Calculated properties

According to TPSS, rocksalt germanium selenide (Fm-3m) has a volume of 21.8 Å³/atom. Experimentally, GeSe (Pnma) has a volume of 22.57 Å³/atom (diffraction).